Simulation summary

According to MACE-MPA-0 (machine-learned potential), Mg2CuO3 (#71) has an E_form of -2.04 eV/atom.
According to PET-OMat-S (machine-learned potential), InGaAlP3 (P3m1) has an E_form of -0.40 eV/atom.
At the r2SCAN+D3(BJ) level, LiSr3TaO6 (R-3c) shows an E_form of -3.13 eV/atom.
At the DFT (PBE) level, antiperovskite Ca3PbO (remark: doubtful: it includes the strain energy of another functional's geometry) shows an E_form of -1.52 eV/atom.
At the PW91 level, WP (#187) shows an E_form of -0.40 eV/atom.
At the WC level, ordered InP0.5As0.5 (#160) shows an E_form of -0.20 eV/atom.
At the DFT (PBE) level, In2GaAlO6 (#8) (remark: doubtful: it includes the strain energy of another functional's geometry) shows an E_form of -1.83 eV/atom.
At the DFT (LDA) level, SrCaHf2O6 (#44) shows an E_form of -3.80 eV/atom.
At the DFT (LDA) level, SrPbHf2O6 (#123) (remark: doubtful: it includes the strain energy of another functional's geometry) shows an E_form of -3.23 eV/atom.
At the DFT (PBEsol) level, Fe4Co3Pt (#65) (remark: doubtful: it includes the strain energy of another functional's geometry) shows an E_form of -0.01 eV/atom.
Experimentally, TiCu (P4/nmm) has a formation enthalpy of -19.2 kJ/mol (powder, high-temperature calorimetry). According to MACE-MPA-0 (machine-learned potential), gamma-TiCu (P4/nmm) has an E_form of -0.14 eV/atom.
At the DFT (r2SCAN) level, Ag2AuSn (#156) shows an E_form of 0.11 eV/atom.
At the DFT (r2SCAN) level, HfCrN2 (#174) (remark: not the ground state; doubtful) shows an E_form of -1.00 eV/atom.
As measured, PbSiO3 (alamosite, P2/c) has a formation enthalpy of -273.83 kcal/mol. According to MACE-MPA-0 (machine-learned potential), PbSiO3 (#155) has an E_form of -1.75 eV/atom.
At the SevenNet-l3i5 (machine-learned potential) level, RbCOF3 (#14) shows an E_form of -2.05 eV/atom.
At the BLYP level, ordered CdSe0.5Te0.5 (#115) shows an E_form of -0.61 eV/atom.
According to MACE-MPA-0 (machine-learned potential), Zn2SSe (Cm) has an E_form of -0.76 eV/atom.
At the DFT (PBEsol) level, BaSrF2Cl2 (#166) shows an E_form of -3.03 eV/atom.
According to DFT (r2SCAN), ordered Hf2.5Zr2.5Pt3 (#38) has an E_form of -0.93 eV/atom.
At the AM05 level, antiperovskite Mn3ZnC (#221) (FM ordering) shows an E_form of -0.03 eV/atom.
At the optB88-vdW level, NaLaRu2O6 (#123) (remark: doubtful: it includes the strain energy of another functional's geometry) shows an E_form of -2.00 eV/atom.
According to DFT (LDA), Pb2HfTiO6 (P4/mmm) has an E_form of -2.77 eV/atom.
As measured, GeSb2Te4 (phase not stated) has a formation enthalpy of -92 kJ/mol. According to DFT (PBE), GeSb2Te4 (#119) has an E_form of 0.00 eV/atom.
According to DFT (PBEsol), K6AuCuO2 (#187) has an E_form of -0.51 eV/atom.
According to DFT (PBEsol), Ti4Ir7Co (#12) has an E_form of -0.39 eV/atom.
Measurements on HfTiO4 (orthorhombic alpha-PbO2 type, disordered, Pbcn) find a formation enthalpy of -2034 kJ/mol, or -3.513 eV/atom (powder, 298 K, oxide-melt solution calorimetry with tabulated oxide enthalpies). According to RPBE, ordered Hf0.5Ti0.5O2 (#65) (remark: doubtful: it includes the strain energy of another functional's geometry) has an E_form of -3.10 eV/atom.
At the DFT (PBE) level, Pb3HgVP4 (#215) (remark: doubtful: it includes the strain energy of another functional's geometry) shows an E_form of 0.17 eV/atom.
According to DFT (r2SCAN), Mg2SnCdSe4 (P4/mmm) (remark: doubtful: it includes the strain energy of another functional's geometry) has an E_form of -0.93 eV/atom.
At the DFT (LDA) level, TiTaC2 (#166) (remark: doubtful: it includes the strain energy of another functional's geometry) shows an E_form of -0.91 eV/atom.
According to DFT (PBE), PrNi2AsP (#129) has an E_form of -0.91 eV/atom.
According to revPBE, HgPbSSe (R3m) (remark: doubtful: it includes the strain energy of another functional's geometry) has an E_form of -0.37 eV/atom.
At the DFT (r2SCAN) level, Pb3Si (#187) shows an E_form of 0.37 eV/atom.